* orthorhombic Ge₂Li₈Se₇Te (Pmn2₁): r2SCAN+rVV10 modulus of elasticity in shear 13 GPa, Young's modulus 33 GPa
* rhombohedral CuKS₄Sc₂ (R3m), (10-14) surface: r2SCAN+rVV10 surface energy γ 0.63 J/m²
* Ti33Ge2Si13 (I422): DFT (r2SCAN) ρ 4.62 g cm⁻³, signed distance to the hull of all other phases (positive above) 39 meV per atom, E_coh 5.27 eV per atom, N(EF) 0.56 per eV per atom
* monoclinic Ge₄Hf₂ScY₂ (P2₁/c): DFT (r2SCAN) modulus of elasticity in shear 67 GPa, Young's modulus 165 GPa
* trigonal Mg₉Sb₂Te₆ (P-3m1): r2SCAN+rVV10 net magnetic moment μ 0.00 μ_B/atom
* wurtz-stannite CdGeLi₂S₄: hybrid DFT (HSE06) computed direct gap Eg^dir 3.51 eV, computed fundamental gap including spin–orbit effects 3.49 eV [observed: band gap = 3.15 eV, band gap = 3.05 eV (powder, diffuse reflectance)]
* tetragonal Au₇Hf₂Y (P4/nmm), (001) surface: RPBE non-dissociative H₂O adsorption energy with the RPBE functional -0.12 eV
* trigonal Cs₄N₁₂Zr₉ (P-3m1), (0001) surface: r2SCAN+rVV10 surface energy γ 0.12 J/m²
* half-Heusler GeNiZr, temperature: 300, doping: 20: a constant relaxation time in r2SCAN with spin-orbit coupling constant-relaxation-time thermoelectric power for 10²⁰ electrons/cm³ at 300 K -199 μV K⁻¹, thermopower at 300 K for hole doping of 10²⁰ cm⁻³ within the constant scattering time approximation 235 μV K⁻¹
* trigonal Pt₃S₈Se₆Ta₄ (P-3): DFT (r2SCAN) ΔEf -0.87 eV per atom
* NaLiSc2Te4 (P3m1): r2SCAN+rVV10 ρ 4.61 g cm⁻³, signed distance to the hull of all other phases (positive above) 37 meV per atom, E_coh 4.01 eV per atom
* tetragonal NaSe₄SnSr₄ (P-4): hybrid DFT (HSE06) computed direct gap Eg^dir 1.16 eV, computed fundamental gap including spin–orbit effects 0.81 eV
* monoclinic diammonium squarate (C2/m): r2SCAN+rVV10 computed electronic band gap 3.16 eV
* tetragonal F₂O₂Zn₃ (I4₁md), non-spin-polarized: hybrid DFT (HSE06) volume 12.0 Å³ per atom
* Ba2TaAs3 (Pnma): r2SCAN+rVV10 modulus of elasticity in shear 22 GPa, Young's modulus 57 GPa
* orthorhombic magnesium heptaboride (Imma): r2SCAN+rVV10 volume 7.8 Å³ per atom [observed: volume = 7.95 Å³/atom (293 K, diffraction)]
* tetragonal Nb₄Pb₂Ta₁₉ (P4/mmm): DFT (r2SCAN) flatness of the crystal's equilibrium form 5.38, surface area fraction of the dominant form on the equilibrium crystal shape 75 %, Wulff-averaged surface energy 0.85 J/m², formation energy at a particle size of 5 nm 0.234 eV per atom, Wulff shape sphericity Ψ 0.59
* monoclinic AgCu₃O₄ (P2/m): DFT (r2SCAN) maximum local moment m_max 0.49 Bohr magnetons, magnetisation μ0M 0.00 T, spin polarization ratio at the Fermi energy (absolute value) 0.00 %, energy gain of the FM state over the most stable alternative spin configuration -30 meV per magnetic atom
* trigonal barium aluminum silicate (P-3), (0001) surface: DFT (r2SCAN) surface energy γ 0.66 J/m²
* monoclinic Li₂NaO₁₂Si₄V (P2₁): hybrid DFT (HSE06) computed electronic band gap 4.67 eV
* monoclinic Ir₂Mn (Cm): DFT (r2SCAN) Fermi velocity (RMS average) 3.24 10⁵ m/s, plasma frequency for light polarized along a 2.60 eV, ωp (E ∥ b) 4.57 eV, ωp (E ∥ c) 2.76 eV
* orthorhombic Al₂O₆ScY (Pmn2₁), interstitial Cu atom (Cuᵢ): r2SCAN, against HSE06's band edges donor level below the CBM 1.21 eV, acceptor ionization energy 6.07 eV, depth of the defect's deepest level from the nearer band edge 1.81 eV
* monoclinic C₈W₂Y₄Zr₅ (P2/m), interstitial He atom (Heᵢ): DFT (r2SCAN) Eb of one added He atom -0.85 eV, V(host + one He atom) − V(host) 2.8 Å3, net spin moment change of the simulation cell after inserting one helium atom 0.00 Bohr magnetons
* Gd7ScSi6O24 (R3): r2SCAN+U ΔSCF Stokes shift energy of trivalent cerium 0.83 eV